Calculated properties

| Crystal | Space group | System | observed | Functional | Remark | Result |
|---|---|---|---|---|---|---|
| AuSbTe | C2/c | 600 K | - | r2SCAN+rVV10 | - | a-axis lattice thermal conductivity 1.3 W/(m·K); lattice thermal conductivity along the b axis 0.62 W/(m·K); lattice thermal conductivity along [001] 1.4 W/(m·K) |
| SrTiO3 | Imma | - | SrTiO3 (cubic perovskite, Pm-3m): highest zone-centre phonon = 546 cm⁻¹ (earlier experimental reports) | r2SCAN meta-GGA | has imaginary modes; without LO-TO splitting | highest Γ-point phonon frequency 835 cm⁻¹ |
| Ga₂SSeTe | Cc | - | - | r2SCAN and r2SCAN+rVV10 | signs depend on the cell's orientation | EO coefficient r33 4.20 pm/V; EO coefficient r13 -3.43 pm/V; EO coefficient r11 2.70 pm/V; EO coefficient r23 -1.76 pm/V; EO coefficient r51 -1.53 pm/V; EO coefficient r42 -1.41 pm/V |
| Na<sub>3</sub>Tl<sub>3</sub>GeI<sub>8</sub> | R-3m | - | - | r2SCAN+rVV10 | - | rms thermal displacement of I atoms parallel to c at 298 K 0.174 Å; root-mean-square displacement of iodine perpendicular to the c axis at 298 K 0.171 Å |